Computed values

We ran DFT-PBEsol on SnGe2C3 (space group Imm2) and found that its volume per atom is 13.1 A^3/atom.
When CdGa2S4 (I-4) is measured, the volume is 22.37 Å³/atom (diffraction). We ran DFT-PBEsol on CdGa2S4 (space group Ama2) and found that its volume per atom is 22.5 A^3/atom.
When HfTiSi2O8 (space group I-4m2) is calculated with SevenNet-l3i5 (machine-learned potential), the volume per atom is 10.5 A^3/atom.
We ran SevenNet-0 (machine-learned potential) on In6SbAs2P3 (space group P31m) and found that its volume per atom is 28.9 A^3/atom.
In the lab, BaSnO3 (Pm-3m) shows a volume of 13.87 Å³/atom (diffraction). When cubic BaSnO3 (space group Pm-3m) is calculated with r2SCAN+D3(BJ), the volume per atom is 14.0 A^3/atom.
In experiments on RuAl (Pm-3m), the volume is 13.39 Å³/atom (diffraction). When CsCl-type RuAl is calculated with SevenNet-0 (machine-learned potential), the volume per atom is 13.6 A^3/atom.
We ran DFT-PBE on In2Ga3AlP6 (space group Pm) and found that its volume per atom is 22.6 A^3/atom.
Experiment gives GaP (F-43m) a volume of 20.24 Å³/atom (diffraction). We ran MACE-MPA-0 (machine-learned potential) on wurtzite GaP and found that its volume per atom is 21.0 A^3/atom.